First-principles data

monoclinic CsScSi2O5(OH)2 (space group P2_1, monoclinic) by r2SCAN+rVV10 => atomic volume 13.2 A^3/atom
Cu2MgTiO4 (space group C2/m) by r2SCAN => atomic volume 11.3 A^3/atom
Nb2NiBe3 (space group P63/mmc) by r2SCAN => atomic volume 11.8 A^3/atom
Nb2Mo2O11 (space group Imm2) by r2SCAN => atomic volume 13.4 A^3/atom
rhombohedral ordered Ba0.5Sr0.5CO3 (space group R3m, rhombohedral) by r2SCAN+rVV10 => atomic volume 13.6 A^3/atom
monoclinic CoP2O7 (space group P2_1, monoclinic) by r2SCAN+U => atomic volume 11.5 A^3/atom
rhombohedral LiAl(CO3)2 (space group R-3, rhombohedral) by HSE06 => atomic volume 8.8 A^3/atom
cubic Ba2HfGeO6 (space group Fm-3m, cubic) by PBE => atomic volume 13.5 A^3/atom
tetragonal Ba2Bi2Te2S3 (space group P-4m2, tetragonal) by r2SCAN+rVV10 => atomic volume 33.1 A^3/atom
tetragonal SrPd2Si2 (space group I4/mmm, tetragonal) by r2SCAN => atomic volume 18.5 A^3/atom
Rb2KInCl6 (space group Fm-3m) by r2SCAN+rVV10 => atomic volume 31.3 A^3/atom
KAg2VS4 (space group Pma2) by r2SCAN+rVV10 => atomic volume 26.7 A^3/atom
Mg2MnOF4 (space group Pnnm) by r2SCAN+U => atomic volume 11.2 A^3/atom
cubic MgRh3 (space group Pm-3m, cubic) by r2SCAN => atomic volume 14.2 A^3/atom
K2Mn4S5 (space group C2/m) by r2SCAN => atomic volume 24.8 A^3/atom
trigonal Bi4SnTe7 (space group P-3m1, trigonal) by r2SCAN+rVV10 => atomic volume 34.5 A^3/atom
orthorhombic ThTaO3(BO3) (space group Cmcm, orthorhombic) by r2SCAN => atomic volume 13.2 A^3/atom
Li3NiF6 (space group C2/m) by r2SCAN+U => atomic volume 9.3 A^3/atom
cubic SrPd3O4 (space group Pm-3n, cubic) by PBE => atomic volume 12.8 A^3/atom [expt.: volume 12.36 Å³/atom (diffraction)]
hexagonal Zr2N2Te (space group P6_3/mmc, hexagonal) by r2SCAN+rVV10 => atomic volume 16.6 A^3/atom
tetragonal Ag2ZnTe2 (space group P4_2/nmc, tetragonal) by r2SCAN => atomic volume 26.7 A^3/atom
K2AgAuI6 (space group C2/m) by r2SCAN+rVV10 => atomic volume 38.3 A^3/atom
orthorhombic PbSnS2 (space group Pmn2_1, orthorhombic) by r2SCAN+rVV10 => atomic volume 25.4 A^3/atom
tetragonal ordered TiNiGe0.5Si0.5 (space group P-4m2, tetragonal) by r2SCAN => atomic volume 14.5 A^3/atom